crystal & space group & system & functional & remark & total magnetic moment per atom [Bohr magnetons per atom] & lab value \\
\hline
CaCrRh$_2$ & P4/mmm, tetragonal & at 6 GPa & WC & - & 0.5 & - \\
CoMgGe & P4/nmm & on the lattice of CoGaGe & PBEsol & - & 0.1 & - \\
NiFe3O6 & Cmmm & -4.5% uniaxial strain along [001] & MS0 & - & 0.5 & - \\
VTe & Cmcm & +1% biaxial strain in the (001) plane & HSE12s & - & 0.0 & - \\
VW$_3$N$_5$ & Cm, monoclinic & on the lattice of Nb3VN5 & r2SCAN & - & 0.3 & - \\
rhombohedral BiFeO$_3$ & R3c, rhombohedral & +1% biaxial strain in the (11-20) plane & HSE06 & - & 0.0 & BiFeO3 (perovskite): saturation moment per atom 0.01 μB (in a saturating field, 5 K, weak ferromagnetism of canted antiferromagnet, epitaxial film, SQUID magnetometry) \\
Ti4CrMoCo2 & P4/mmm & - & HSE06 & - & 0.5 & - \\
Fe$_6$CoSi & P4/mmm, tetragonal & +1.5% biaxial strain in the (110) plane, other dimensions held & r2SCAN & - & 2.1 & - \\
CoNiPt$_2$ & Pmmm, orthorhombic & Pmmm order with 50% unlike pairs & WC & - & 0.8 & - \\
Mn9Cd3CN2 & P-3m1 & - & r2SCAN & - & 2.1 & - \\
PuGe3 & P4/mmm & - & r2SCAN-L & - & 0.0 & - \\
Co$_5$Ni$_3$ & I$\bar{4}$m2, tetragonal & - & PBEsol & - & 1.3 & - \\
TiFe$_6$Ge$_4$Si$_2$ & P6/mmm, hexagonal & +1.5% uniaxial strain along [1-100] & r2SCAN & - & 0.0 & - \\
MnCo$_3$ & P6$_3$/mmc, hexagonal & - & optB88-vdW & - & 1.7 & Co0.75Mn0.25 (alloy, Fm-3m): saturation moment per atom 0.5 μB (magnetisation) \\
TaMn$_4$Au & F$\bar{4}$3m, cubic & - & WC & - & 0.3 & - \\
Mn$_3$Ge & Pm$\bar{3}$m, cubic & +3% uniaxial strain along [001] & TM & - & 1.3 & unstrained Mn3Ge (D0_22, I4/mmm): saturation moment per atom 0.23 μB (298 K, composition Mn3.4Ge) \\
KVS$_2$O$_8$ & C2/m, monoclinic & - & rMGGAC & - & 0.2 & - \\
ZrOsCoGa & F$\bar{4}$3m, cubic & on the lattice of ZrFeCoGa & SCAN & - & 0.0 & - \\
USb & P6$_3$/mmc, hexagonal & started as wurtzite & r2SCAN & - & 1.5 & - \\
CoNi5 & P-62m & -1% biaxial strain in the (0001) plane & r2SCAN & - & 0.9 & - \\
CuMnGaS$_3$ & P1, triclinic & spins up-up-down-down & PBEsol+U & - & 0.0 & - \\
Gd$_2$SbO$_2$ & I4/mmm, tetragonal & - & PBEsol+SOC & - & 2.8 & - \\
FeNi3Pt4 & I4/mmm & - & PBEsol & - & 0.8 & - \\
Cd$_3$MnS$_3$Se & Amm2, orthorhombic & - & LDA & - & 0.6 & - \\
EuMg$_2$Ge$_2$ & I4/mmm, tetragonal & - & LDA+U+SOC & - & 1.4 & - \\
MnFe$_2$Pd$_2$Ni$_7$ & Pmm2, orthorhombic & -1.5% biaxial strain in the (001) plane & vdW-DF & - & 1.2 & - \\
BaBe$_2$NiB$_2$O$_6$F$_2$ & P$\bar{3}$, trigonal & - & r2SCAN & - & 0.1 & - \\
NbCr3C4 & Pm-3m & -1% biaxial strain in the (001) plane & PBEsol & - & 0.3 & - \\
Sr$_2$RuAlO$_6$ & Fm$\bar{3}$m, cubic & - & PBEsol & not the ground state & 0.2 & - \\
C14H10Cl4FeO2S7 & P-1 & at 4 GPa & HSE06+D3(BJ) & - & 0.1 & - \\
Fe4CoGa5 & P4/mmm & - & PBEsol & - & 0.3 & - \\
FePdB$_2$ & Imma, orthorhombic & on the lattice of FeNiB2 & r2SCAN+rVV10 & - & 0.2 & - \\